PBEsol gives the Sc-Mn-Co-Al compound ScMnCo₄Al₂ (P4/mmm) a site magnetic moment (max.) of 2.56 Bohr magnetons, a saturation magnetization of 0.49 T, an absolute DOS spin polarization at E_F of 91 % and a ferromagnetic stabilization energy relative to the lowest competing magnetic order of 91 meV per magnetic atom.

r2SCAN gives the Co-Au compound CoAu₃ (P6̄m2) a site magnetic moment (max.) of 2.15 Bohr magnetons, a saturation magnetization of 0.00 T, an absolute DOS spin polarization at E_F of 0.00 % and a ferromagnetic stabilization energy relative to the lowest competing magnetic order of -6.9 meV per magnetic atom.

r²SCAN+U predicts that Cu₂ThO₄ (copper thorium oxide) (I4₁/a) has a site magnetic moment (max.) of 0.65 Bohr magnetons, a saturation magnetization of 0.00 T and a ferromagnetic stabilization energy relative to the lowest competing magnetic order of -8.3 meV per magnetic atom.

r2SCAN predicts that the Zr-V-Ni compound Zr₂V₃Ni (R3̄m) (remark: the magnetic order is undecided) has a site magnetic moment (max.) of 0.67 Bohr magnetons, a saturation magnetization of 0.00 T, an absolute DOS spin polarization at E_F of 0.00 % and a ferromagnetic stabilization energy relative to the lowest competing magnetic order of -3 meV per magnetic atom.

r2SCAN predicts that the Re-Mn compound ReMn₂ (P6₃/mmc) has a site magnetic moment (max.) of 2.44 Bohr magnetons, a saturation magnetization of 0.00 T and an absolute DOS spin polarization at E_F of 0.00 %.

r²SCAN+U predicts that CuBe2CoO4 (I-4) has a site magnetic moment (max.) of 2.46 Bohr magnetons, a saturation magnetization of 0.00 T and a ferromagnetic stabilization energy relative to the lowest competing magnetic order of -5 meV per magnetic atom.

r2SCAN predicts that VO2 (P-3m1) (remark: the magnetic order is undecided) has a site magnetic moment (max.) of 0.84 Bohr magnetons, a saturation magnetization of 0.35 T, an absolute DOS spin polarization at E_F of 100 % and a ferromagnetic stabilization energy relative to the lowest competing magnetic order of 1 meV per magnetic atom.

r²SCAN+U gives TaVO₄ (tantalum vanadium oxide) (P4̄2₁m) a site magnetic moment (max.) of 1.54 Bohr magnetons, a saturation magnetization of 0.00 T and a ferromagnetic stabilization energy relative to the lowest competing magnetic order of -2.2 meV per magnetic atom.

r²SCAN+U predicts that MnSeO₃ (Pnma) has a site magnetic moment (max.) of 4.27 Bohr magnetons, a saturation magnetization of 0.00 T and a ferromagnetic stabilization energy relative to the lowest competing magnetic order of -14 meV per magnetic atom. As measured, it has an ordered moment of 4.64 μB (perovskite, for Mn, 2.6 K, neutron powder diffraction).

r2SCAN gives Sr₂VMoO₆ (strontium vanadium molybdenum oxide) (P4/mmm) a site magnetic moment (max.) of 0.87 Bohr magnetons, a saturation magnetization of 0.00 T, an absolute DOS spin polarization at E_F of 0.00 % and a ferromagnetic stabilization energy relative to the lowest competing magnetic order of -25 meV per magnetic atom.

r²SCAN+U+rVV10 gives CsNaFe₂Si₂O₈ (P2₁) a site magnetic moment (max.) of 3.82 Bohr magnetons, a saturation magnetization of 0.00 T and a ferromagnetic stabilization energy relative to the lowest competing magnetic order of -23 meV per magnetic atom.

r²SCAN+U gives CrHfAsO6 (P-31c) a site magnetic moment (max.) of 2.40 Bohr magnetons, a saturation magnetization of 0.00 T and a ferromagnetic stabilization energy relative to the lowest competing magnetic order of -7 meV per magnetic atom.

r2SCAN predicts that the Fe-Co-Ni compound Fe₄CoNi₂ (R3̄m) has a site magnetic moment (max.) of 3.05 Bohr magnetons, a saturation magnetization of 2.17 T, an absolute DOS spin polarization at E_F of 69 % and a ferromagnetic stabilization energy relative to the lowest competing magnetic order of 137 meV per magnetic atom.

r²SCAN+U predicts that V₆B₁₄O₂₅NI (R3) (remark: the magnetic order is undecided) has a site magnetic moment (max.) of 2.26 Bohr magnetons and a saturation magnetization of 0.46 T.

r2SCAN gives Ca3SnBr3 (Pm-3m) (remark: the magnetic order is undecided) a site magnetic moment (max.) of 0.09 Bohr magnetons, a saturation magnetization of 0.01 T, an absolute DOS spin polarization at E_F of 14 % and a ferromagnetic stabilization energy relative to the lowest competing magnetic order of 2 meV per magnetic atom.

r2SCAN gives CuWMoO₇ (copper tungsten molybdenum oxide) (P1̄) a site magnetic moment (max.) of 0.63 Bohr magnetons, a saturation magnetization of 0.00 T and a ferromagnetic stabilization energy relative to the lowest competing magnetic order of -17 meV per magnetic atom.

r2SCAN gives Cu₃Rh₄O₈ (copper rhodium oxide) (R3̄m) (remark: the magnetic order is undecided) a site magnetic moment (max.) of 0.16 Bohr magnetons, a saturation magnetization of 0.06 T, an absolute DOS spin polarization at E_F of 70 % and a ferromagnetic stabilization energy relative to the lowest competing magnetic order of 0.0 meV per magnetic atom.

r2SCAN gives the Y-Mn-Ga compound YMnGa (Pnma) a site magnetic moment (max.) of 3.92 Bohr magnetons, a saturation magnetization of 0.00 T, an absolute DOS spin polarization at E_F of 0.00 % and a ferromagnetic stabilization energy relative to the lowest competing magnetic order of -71 meV per magnetic atom.

r2SCAN predicts that Mn₄FeS₅ (manganese iron sulfide) (P4/nmm) has a site magnetic moment (max.) of 4.29 Bohr magnetons, a saturation magnetization of 0.00 T and an absolute DOS spin polarization at E_F of 0.00 %.

r2SCAN gives Y₇ZrW₄N₁₆ (yttrium zirconium tungsten nitride) (R3̄m) (remark: the magnetic order is undecided) a site magnetic moment (max.) of 0.20 Bohr magnetons, a saturation magnetization of 0.03 T and an absolute DOS spin polarization at E_F of 71 %.

r2SCAN predicts that ZnTcO₃ (zinc technetium oxide) (R3c) has a site magnetic moment (max.) of 1.59 Bohr magnetons, a saturation magnetization of 0.00 T and a ferromagnetic stabilization energy relative to the lowest competing magnetic order of -159 meV per magnetic atom.

r2SCAN gives MgSc₃CrZr₃N₈ (P2/m) (remark: the magnetic order is undecided) a site magnetic moment (max.) of 2.29 Bohr magnetons, a saturation magnetization of 0.00 T, an absolute DOS spin polarization at E_F of 0.00 % and a ferromagnetic stabilization energy relative to the lowest competing magnetic order of -1 meV per magnetic atom.

r2SCAN gives L12 FeNi₃ a site magnetic moment (max.) of 3.19 Bohr magnetons, a saturation magnetization of 1.43 T, an absolute DOS spin polarization at E_F of 58 % and a ferromagnetic stabilization energy relative to the lowest competing magnetic order of 101 meV per magnetic atom. Experimentally, FeNi3 (Pm-3m) has an ordered moment of 2.75 μB (for Fe, neutron diffraction) and a saturation magnetisation of 1.265 T (300 K).

r²SCAN+rVV10 predicts that Zr2TiS3Cl3 (Pmmn) has a site magnetic moment (max.) of 0.98 Bohr magnetons, a saturation magnetization of 0.00 T, an absolute DOS spin polarization at E_F of 0.00 % and a ferromagnetic stabilization energy relative to the lowest competing magnetic order of -38 meV per magnetic atom.